Hf2MnAu in P4/mmm
functional: GGA-PBEsol
volume: 17.1 Å³ per atom

TiTe3 in P2_1/m
functional: HSE06+D3(BJ)
volume: 24.7 Å³ per atom

ThTeF2 in Pmmn
functional: OFR2
volume: 19.0 Å³ per atom

Zr3TiO8 in P-43m
functional: r²SCAN
volume: 10.9 Å³ per atom

Na4AuHCl2 in P2/m
functional: r²SCAN
volume: 22.0 Å³ per atom

Ti3RuCd2 in P4/mmm
functional: LDA
volume: 16.2 Å³ per atom

Ni2In3 in P-3m1
functional: HSE
volume: 17.6 Å³ per atom
measured: volume 17.65 Å³/atom (diffraction)

BaSrPdAg in Amm2, +2% biaxial strain in the (001) plane
functional: vdW-DF-cx
volume: 30.6 Å³ per atom

CrSi2 in Fddd
functional: r²SCAN
volume: 11.6 Å³ per atom
measured: CrSi2 (P6422): volume 12.02 Å³/atom (diffraction)

Sr2BiH2 in I4/mmm
functional: HSE
volume: 23.5 Å³ per atom

RbHS in Cmcm, at 1.5 GPa
functional: PET-OMat-S+D3(BJ) (machine-learned potential)
volume: 22.6 Å³ per atom

Ga4PAs3 in Pm
functional: LDA
volume: 21.4 Å³ per atom

SrRhGe3 in I4mm, at 10 GPa
functional: HSE
volume: 18.3 Å³ per atom

AgGaSO5 in C2/c
functional: r²SCAN
volume: 11.7 Å³ per atom

SiC in I2_12_12_1, at 20 GPa
functional: LDA
volume: 9.8 Å³ per atom
measured: SiC (R3m) at ambient pressure: volume 10.35 Å³/atom (diffraction)

HfZr2C3 in P3m1, -0.8% biaxial strain in the (0001) plane
functional: GGA-PBEsol
volume: 15.8 Å³ per atom

Nb4N5 in I4/m
functional: HSEsol
volume: 10.9 Å³ per atom
measured: volume 11.28 Å³/atom (diffraction)

YSn2N3 in I4/mmm
functional: PET-MAD-S 1.6 (machine-learned potential)
volume: 14.0 Å³ per atom

YZr4O9 in P1, at 10 GPa
functional: HSE
volume: 11.6 Å³ per atom

Bi3S3Te2 in I4/mmm
functional: rVV10
volume: 28.3 Å³ per atom

GeTeSe in P3m1
functional: GGA-PBEsol
volume: 23.6 Å³ per atom

HgZnSe2 in Pmc2_1
functional: PET-OMat-S (machine-learned potential)
volume: 27.0 Å³ per atom

tetragonal PbTiO3 in P4mm
functional: PET-OMAD-S (machine-learned potential)
remark: doubtful: it relaxed to a cell whose proportions differ from the given one's by over 8%
volume: 12.6 Å³ per atom
measured: volume 12.66 Å³/atom (90 K, diffraction)

FeIn3 in P4_2/mnm
functional: BEEF-vdW
volume: 22.0 Å³ per atom